Calculated properties

GePbO₂ (P4mm)
functional: vdW-DF-cx
remark: without LO-TO splitting
maximum zone-center phonon frequency (no LO-TO splitting): 428 cm⁻¹

magnesium titanate (C2/m), +3% (001) biaxial strain
functional: MACE-MPA-0+D3(BJ) (machine-learned potential)
remark: without LO-TO splitting
maximum zone-center phonon frequency (no LO-TO splitting): 810 cm⁻¹
measured: unstrained MgTiO3 (R-3): highest zone-centre phonon 714 cm⁻¹ (powder, 293 K, Raman spectroscopy)

PtS2, sheet
functional: DFT (PBE)
remark: without LO-TO splitting
maximum zone-center phonon frequency (no LO-TO splitting): 324 cm⁻¹

In4GaAs3N8 (P3m1)
functional: PET-OMAD-S (machine-learned potential)
remark: without LO-TO splitting
maximum zone-center phonon frequency (no LO-TO splitting): 617 cm⁻¹